First-principles data

## TaGa2Al(100) surface (I4/mmm), 7.6 Å film
HSE06 results
work function: 4.33 eV

## TaNbRu4Rh2 (Pmm2), neutral ruthenium vacancy defect (v_Ru) (site 1 of 4), 32-atom cell, from the pure elements
r²SCAN results
defect formation energy: 2.60 eV

## Ti2ZnAl (P4/mmm), neutral aluminum vacancy defect (v_Al), 32-atom cell
HSE06 results
density of states within about 0.4 eV of the Fermi level: 0.705 states/eV per atom

## Hf2SnS5Se (Cm)
rev-vdW-DF2 results
energy of formation: -1.25 eV per atom

## Hf2TaS5Te (P3m1)
r²SCAN+D3(BJ) results
density of states within about 0.4 eV of the Fermi level: 0.323 states/eV per atom

## LaCO(010) surface (C2/m), 5.9 Å film
HSE06@PBE results
calculated smallest direct gap: 4.441 eV

## CsFe2SbP (Cmcm)
HISS results
calculated band gap: 0.00 eV

## L12 Fe3Ge
LDA results
density of states within about 0.4 eV of the Fermi level: 0.934 states/eV per atom
spin polarisation near the Fermi level: -52.39 %
largest spin moment on one atom: 2.230 μB
observed: ordered moment 2.2 μB (for Fe, by magnetisation measurements)